First-principles data

compound	space group	system	method	remark	result	measured
Li2NbO6Ta	No. 146	+2.4% biaxial strain in the (0001) plane	DFT (PBE)	doubtful	CBM effective mass 2.89 m_e	-
BiSb	P21/m	-2% uniaxial strain along [001]	DFT (PBE)	-	length of lattice vector a 4.786 angstrom; b lattice parameter 4.463 angstrom; lattice parameter c 6.394 angstrom; theoretical density 8.059 g/cm³; mean NN distance 2.991 angstrom; shortest center-to-vertex distance in the Bi coordination polyhedron 3.042 angstrom	unstrained BiSb (R-3m): density = 8.392 g/cm³ (284.15 K, specific gravity of Bi-Sb alloy)
SnGeTe2	Imma	-	PET-OMAD-S (machine-learned potential)	-	ΔE_f -0.2 eV per atom	-
HfSiO4	Cmmm	+4.5% shear strain between [010] and [100]	DFT (PBEsol)	without LO-TO splitting	highest optical phonon frequency at Γ 850 1/cm	unstrained HfSiO4 (I41/amd): highest zone-centre phonon = 1018 cm⁻¹ (Raman spectroscopy)
GeO6Si2	No. 21	+2% uniaxial strain along [001]	HSE06@PBE	-	calculated E_gap 6.5 eV	-
O6SnSr2Zr	No. 99	-	DFT (PBEsol)	-	calculated minimum vertical band gap 2.970 eV	-
wurtzite InAs	P63mc	on the lattice of InP	DFT (PBE)	-	bulk modulus B_0 80 GPa	unstrained InAs (F-43m): bulk modulus = 58 GPa
W2MoO9	Cmmm	-	PET-OMat-S (machine-learned potential)	-	lowest zone-centre optic mode frequency (negative when imaginary) -329.1 1/cm	-
CuO5Sr2Tl	No. 123	on the lattice of Ba2CuTlO5	DFT (PBE)	-	mean NN distance 2.257 angstrom; mean bond length between the Sr site and its 9 nearest neighbours 2.818 angstrom	-
BrNiS	-	sheet	rSCAN	-	DOS within ~0.2 eV of E_F 0.588 states/eV per atom	-
MoSe4W	-	sheet, +1.6% uniaxial strain along a shortest lattice vector	Stillinger-Weber (force field)	without LO-TO splitting	highest optical phonon frequency at Γ 392 1/cm	-
Ge3Hf3N8	No. 6	-	DFT-LDA	-	mean bond length between the Hf site and its 4 nearest neighbours 2.005 angstrom	-
Co3Rh3Ru2	No. 156	-	DFT (PBE)	-	DOS within ~0.2 eV of E_F 1.224 states/eV per atom; spin polarisation in the vicinity of the Fermi level -22.45 %; highest spin magnetic moment among all atomic sites 1.851 μ_B	-
ScLiH2F2	R3m	-	SevenNet-l3i5+D3(BJ) (machine-learned potential)	without LO-TO splitting	highest optical phonon frequency at Γ 1378 1/cm	-
KLiTe2	No. 194	at 1.5 GPa	PET-OMAD-S (machine-learned potential)	without LO-TO splitting	highest optical phonon frequency at Γ 208 1/cm	-
FeNaP2S7	No. 5	-	PET-OMat-S (machine-learned potential)	-	ΔE_f -0.4 eV per atom	-
GeSc2Te4	I-4m2	-	DFT (PBE)	-	lowest zone-centre optic mode frequency (negative when imaginary) -38.12 1/cm	-
Hf2NO	No. 166	-	DFT-LDA	-	calculated E_gap 0.0 eV	-
Zn	R-3m	-	DFT (PBE)	-	DOS within ~0.2 eV of E_F 0.285 states/eV per atom	-
Ti (titanium)	No. 225	-	DFT (PBE)	-	theoretical density 4.573 g/cm³; mean NN distance 2.908 angstrom; length of lattice vector a 4.112 angstrom; mean bond length between the Ti site and its 12 nearest neighbours 2.908 angstrom	Ti (fcc, Fm-3m): a = 4.116 Å (film, nanostructure, nanocrystalline, ECR plasma sputtered on NaCl, X-ray and electron diffraction); Ti (α (hcp), P63/mmc): density = 4.54 g/cm³ (293 K)
chalcopyrite CdGeAs2	I-42d	-	HSE06 hybrid DFT	-	calculated E_gap 0.3 eV	band gap = 0.53 eV (chalcopyrite, 298 K)
body-centered cubic niobium metal	-	-	PBE+D3(BJ)-ATM+SOC	-	bulk modulus B_0 183 GPa	bulk modulus = 170.7 GPa (298 K, ultrasonic pulse superposition)
Fe4MgNiO8	No. 160	-2.4% biaxial strain in the (0001) plane	DFT (PBEsol)	not the ground state; doubtful: the cells may be in different spin or electronic states, so their differences needn't come from the stated change	DOS within ~0.4 eV of E_F 0.749 states/eV per atom; spin polarisation in the vicinity of the Fermi level -57.06 %; highest spin magnetic moment among all atomic sites 3.413 μ_B; elastic strain energy 36.41 meV atom⁻¹; average of the two in-plane principal stresses (tension taken as positive) -6.679 GPa	-
Pb3S2Se	No. 71	-0.75% uniaxial strain along [100]	DFT (PBEsol)	-	mean atomic volume 27 Å³ per atom	-
C3N5Nb8	No. 47	+1.5% biaxial strain in the (001) plane	WC	-	DOS within ~0.4 eV of E_F 0.431 states/eV per atom	-
B2HfTi	No. 26	-4.5% biaxial strain in the (001) plane, other dimensions held	DFT (PBEsol)	-	DOS within ~0.2 eV of E_F 0.500 states/eV per atom; elastic strain energy 85.75 meV atom⁻¹; average of the two in-plane principal stresses (tension taken as positive) -28.93 GPa	-
LaTaO4	P4/mmm	on the lattice of LuTaO4	rSCAN	-	harmonic average of the effective mass of holes over crystal directions 1.066 m_e	-
IrPtNi6Si8	Pm	-	DFT-LDA	doubtful: it includes the strain energy of another functional's geometry	ΔE_f -0.6 eV per atom	-
NiSi4Zr	No. 166	on the lattice of TiNiSi4	DFT (PBE)	-	mean NN distance 2.331 angstrom; mean bond length between the Zr site and its 8 nearest neighbours 2.701 angstrom	-
rutile stannic oxide	No. 136	-	SevenNet-0 (machine-learned potential)	-	bulk modulus B_0 168 GPa	bulk modulus = 200 GPa (cassiterite, isothermal)
GeSb2Te4	-	sheet, -0.75% biaxial strain in its plane	DFT (PBEsol)	-	mean NN distance 2.943 angstrom; distance between the outermost atomic planes 11.01 angstrom; shortest center-to-vertex distance in the Ge coordination polyhedron 2.788 angstrom; maximum first-shell bond length around germanium 2.788 angstrom	-
Mo4N5Ti	No. 166	on the lattice of Zr4TiN5	DFT (PBEsol)	-	DOS within ~0.2 eV of E_F 0.650 states/eV per atom	-